GGA-PBEsol gives a sheet of CrBr2 [C2/m] (4 layers) (remark: not the ground state) a VBM depth below vacuum of 4.7 eV.
HSE predicts that trigonal ordered Mg<sub>0.5</sub>Zn<sub>0.5</sub>O (11-20) [P3m1] (t<sub>film</sub> = 6.5 Å) has a VBM depth below vacuum of 6.9 eV.
Experiment gives the (10-10) surface of ZnO (P63mc) an ionisation energy of 8 eV ((10-10) face). HSE06@PBE predicts that wurtzite ZnO (10-10) (t<sub>film</sub> = 5.6 Å) has a VBM depth below vacuum of 7.3 eV.
HSE06@PBE predicts that a sheet of triclinic SnSeS [P1] (2-layer) (remark: doubtful) has a VBM depth below vacuum of 6.8 eV.
LDA gives a sheet of monoclinic PtHfSe<sub>4</sub> [C2/m] (2-layer) a VBM depth below vacuum of 5.5 eV.
PBE0@PBE predicts that orthorhombic ordered Ga<sub>0.4</sub>Al<sub>0.6</sub>P<sub>0.6</sub>As<sub>0.4</sub> (100) [Imm2] (t<sub>film</sub> = 7.9 Å) has a VBM depth below vacuum of 6.2 eV.
SCAN gives a neutral Va<sub>Sn</sub> center (next to 5 S and 1 Se) in a sheet of Sn<sub>3</sub>TiS<sub>7</sub>Se (cell size N<sub>atoms</sub> = 36) (remark: doubtful) a VBM depth below vacuum of 6.1 eV.
HSE gives a sheet of rhombohedral Sb<sub>2</sub>Te<sub>3</sub> [R-3m] (3-layer) a VBM depth below vacuum of 4.7 eV.
HSE predicts that a sheet of InSe has a VBM depth below vacuum of 6.5 eV.
PBE+D3(BJ) gives rhombohedral CdBeSSe (11-20) [R3m] (t<sub>film</sub> = 3.9 Å) a VBM depth below vacuum of 6.2 eV.
r²SCAN gives a sheet of Si<sub>3</sub>H a VBM depth below vacuum of 4.8 eV.
PBE+D3(BJ) predicts that a sheet of InSbTe3 [R3m] (1 layer) (remark: doubtful) has a VBM depth below vacuum of 5.2 eV.